orthorhombic YPd (Cmcm, #63), (111) facet by r²SCAN => work function 3.35 eV
trigonal ZnAl₈As₉ (P3m1, #156), (0001) facet by r²SCAN => surface energy 0.58 J/m2
hexagonal Ba₃BiBO₃ (P6₃/mmc, #194) by r2SCAN+rVV10 => density 5.67 g/cm³, energy above competing phases -42 meV/atom, cohesive energy 5.54 eV/atom
orthorhombic KMoO₂(PO₄) (Fddd, #70) by r²SCAN => volume 14.8 Å³/atom
marcasite-type RuSb₂ by GGA-PBE => volume 21.9 Å³/atom; vs measured: volume = 21.05 Å³/atom (diffraction)
orthorhombic MgPtGe (Pnma, #62) by r²SCAN => density 9.41 g/cm³, cohesive energy 4.39 eV/atom, states at Fermi level 0.295 per eV per atom
YCl3 (C2/m) by r2SCAN+D4 => net magnetic moment 0.00 μB/atom
Si: silicon with 2 Al and 1 P added, and 4 Si removed, in charge state −2, structure 1ee4a6 by PBEsol => energy from the start -0.43 eV